Calculated properties

When the (101) surface of Ag4Sn (space group I4/m) (7.1 Å film) is calculated with PBEsol, the computed band gap is 0.0 eV.
We ran HSE06 on rhombohedral Sc4IrCu2In(11-20) (space group R-3m, rhombohedral) (4.6-Å-thick slab) and found that its computed band gap is 0.0 eV.
When monoclinic Fe8Al2Si(1 0 0) (space group C2/m, monoclinic) (5.0-Å-thick slab) is calculated with HISS, the computed band gap is 0.0 eV.
As measured, TeO3 (R-3c) has a band gap of 3.1 eV (reanalysis of a published diffuse reflectance spectrum). When β-TeO3 is calculated with HSE06, the computed band gap is 2.9 eV.
We ran r²SCAN+rVV10 on tetragonal BaPdAlSi2(1 0 0) (space group I-4m2, tetragonal) (4.3-Å-thick slab) and found that its computed band gap is 0.0 eV.
Experiment gives bulk Sc3Rh (phase not stated) a band gap of 0 eV (a metal, no gap). We ran HSE06 on the (001) surface of Sc3Rh (space group Pnma) (9.0 Å film) and found that its computed band gap is 0.0 eV.
Measurements on NbSn2 (Fddd) find a band gap of 0 eV (a metal, no gap). When tetragonal NbSn2 (space group I4/mcm, tetragonal) is calculated with SOGGA, the computed band gap is 0.0 eV.
We ran HSE06 on tetragonal Ru4FeIr4(1 1 0) (space group I4/mmm, tetragonal) (11.3-Å-thick slab) and found that its computed band gap is 0.0 eV.
We ran PBEsol on the (10-10) surface of PdNi2Au3Sn6 (space group P-3m1) (3.6 Å film) and found that its computed band gap is 0.0 eV.
When hexagonal YCuSi(11-20) (space group P-6m2, hexagonal) (4.1-Å-thick slab) is calculated with PBEsol, the computed band gap is 0.0 eV.
We ran BEEF-vdW on tetragonal TiFe2In(1 1 0) (space group P4/mmm, tetragonal) (4.2-Å-thick slab) (remark: doubtful) and found that its computed band gap is 0.0 eV.
We ran HSE06+D3(BJ) on rhombohedral ZrSHBr (space group R3m, rhombohedral) and found that its computed band gap is 2.8 eV.